Crystal & Symmetry & Case & Method & Result & lab value \\
\hline
trigonal CdPb$_{2}$SeTe$_{2}$ & P$\bar{3}$m1 & - & optB88-vdW & computed largest spacing between adjacent energy levels near the Fermi level 0.223 eV; computed HOMO-LUMO gap 0.223 eV & - \\
K3AlO3 & C2/m & Ge substituting for Al, 1 in 4 & HSE06 & computed largest spacing between adjacent energy levels near the Fermi level 2.701 eV; computed HOMO-LUMO gap 0.998 eV; total spin magnetic moment of the cell 1 μB; maximum atom-resolved spin moment 0.120 μB & - \\
tetragonal TiSrO$_{3}$ & - & point defect C$_{\mathrm{O}}$ (4-fold site), substituted fraction x = 1/24 & HSE06 & computed largest spacing between adjacent energy levels near the Fermi level 2.288 eV; computed HOMO-LUMO gap 2.288 eV; total spin magnetic moment of the cell 2 μB; maximum atom-resolved spin moment 1.082 μB & TiSrO3 (perovskite, I4/mcm): band gap 3.25 eV (single crystal, 8 K, time-gated photoluminescence) \\
MgGeO$_{3}$ ilmenite & - & - & PBEsol & computed largest spacing between adjacent energy levels near the Fermi level 3.918 eV; computed HOMO-LUMO gap 3.918 eV & MgGeO3 (Pbca): optical gap 5.68 eV (polycrystal, 295 K, diffuse reflectance) \\